DFT results

With LDA+U, we obtain for monoclinic nickel thiophosphate (C2/m) a highest spin magnetic moment among all atomic sites of 1.498 Bohr magnetons. When NiPS3 (C2/m) is measured, the ordered moment is 1.05 μB (monoclinic layered honeycomb, for Ni, quoted from earlier experiment). With rSCAN, we obtain for monoclinic Cr3KO8 (C2/m) a highest spin magnetic moment among all atomic sites of 1.780 Bohr magnetons.